Computed values

HISS+SOC gives GeIn₂O₆Pt (R3, no. 146) (+3.6% [0001] uniaxial strain) an atomic volume of 11.9 Å³ per atom.
MACE-MPA-0 (machine-learned potential) gives tetragonal O₄V₂Zn an atomic volume of 11.2 Å³ per atom. When O4V2Zn (Fd-3m) is measured, the volume is 10.62 Å³/atom (diffraction).
PET-OMat-S (machine-learned potential) predicts that CuTe₈Ti₄ (F-43m, no. 216) has an atomic volume of 27.0 Å³ per atom.
DFT-PBEsol predicts that Co₄CuTi (F-43m, no. 216) has an atomic volume of 11.4 Å³ per atom.
DFT-PBEsol predicts that C15 Bi₂Rb has an atomic volume of 35.6 Å³ per atom.
GFN1-xTB (tight binding) gives HfZrTi6N8 (Fmmm) an atomic volume of 9.4 Å³ per atom.
PET-MAD-S 1.6+D3(BJ) (machine-learned potential) gives Zn4HgSeTe4 (P1) (+1.6% biaxial strain in the (001) plane) an atomic volume of 28.4 Å³ per atom.
DFT (r2SCAN) gives DyCuPb (P4/nmm) an atomic volume of 25.6 Å³ per atom.
DFT (r2SCAN) gives double perovskite Cl₆Cs₂NaSm an atomic volume of 31.7 Å³ per atom.
HSE06+D3(BJ) predicts that C₆H₈P₂O₄ (P2₁/c, no. 14) has an atomic volume of 12.2 Å³ per atom.
r²SCAN+rVV10 predicts that CoW (Pmma, no. 51) has an atomic volume of 12.7 Å³ per atom.
r²SCAN+rVV10 predicts that MoSe₈TiW₂ (Pmm2, no. 25) has an atomic volume of 21.0 Å³ per atom.
DFT-PBEsol predicts that Nb4InGaC2 (P-6m2) has an atomic volume of 14.8 Å³ per atom.
r²SCAN+rVV10 gives MoCoGaC (P-3m1) an atomic volume of 11.6 Å³ per atom.
r²SCAN+D3(BJ) predicts that S₃SeW₂ (Cm, no. 8) (-1.2% (100) biaxial strain) has an atomic volume of 18.3 Å³ per atom.
rSCAN predicts that Hg₂SSe (P-4m2, no. 115) has an atomic volume of 27.9 Å³ per atom.
DFT-PBEsol predicts that Sb2Te3 (R-3c) has an atomic volume of 34.7 Å³ per atom. In experiments on Sb2Te3 (R-3m), the volume is 31.97 Å³/atom (302 K, diffraction).
DFT (r2SCAN) gives Br₅Cs₂OW (I4mm, no. 107) (remark: doubtful: a missing or small moment may come from starting with too little spin, or none) an atomic volume of 34.2 Å³ per atom.
DFT (r2SCAN) predicts that Cu₈Zr (I4/mmm, no. 139) has an atomic volume of 12.8 Å³ per atom.
rev-vdW-DF2 predicts that mercuric selenide (Pnma, no. 62) has an atomic volume of 27.1 Å³ per atom. In the lab, HgSe (F-43m) shows a volume of 28.15 Å³/atom (diffraction).
PET-OMat-S+D3(BJ) (machine-learned potential) gives CH₃Cl (P2₁/c, no. 14) an atomic volume of 12.8 Å³ per atom.
PET-MAD-S 1.6 (machine-learned potential) predicts that CaI₄K₂ (C2/m, no. 12) has an atomic volume of 42.2 Å³ per atom.
SevenNet-l3i5 (machine-learned potential) gives Li₃SbSe₄ (I4/mmm, no. 139) an atomic volume of 20.9 Å³ per atom.
DFT-PBEsol predicts that MgY2SiO6 (R-3) has an atomic volume of 10.2 Å³ per atom.
vdW-DF2 predicts that La₃MgO (Pm-3m, no. 221) (under an applied pressure of 0.5 GPa) has an atomic volume of 28.5 Å³ per atom.
DFT (r2SCAN) gives Ga₆InP₇ (R3m, no. 160) an atomic volume of 21.0 Å³ per atom.
DFT-PBEsol gives Ge₄PtZr (P2/m, no. 10) an atomic volume of 18.1 Å³ per atom.
DFT (r2SCAN) gives Ag₃Ni₃Sn₂ (P4mm, no. 99) an atomic volume of 15.6 Å³ per atom.
DFT-PBEsol gives MgAl2O4 spinel (Fd-3m) (-1% biaxial strain in the (110) plane) an atomic volume of 9.4 Å³ per atom. When unstrained MgAl2O4 (Fd-3m) is measured, the volume is 9.42 Å³/atom (diffraction).
PET-OMat-S+D3(BJ) (machine-learned potential) predicts that Tl2TeS4 (C2/m) has an atomic volume of 26.0 Å³ per atom.
MACE-MPA-0 (machine-learned potential) gives Cl₆LiNaSn₂ (R3, no. 146) an atomic volume of 28.8 Å³ per atom.
SevenNet-0 (machine-learned potential) predicts that CHf₄O (I4₁md, no. 109) has an atomic volume of 15.9 Å³ per atom.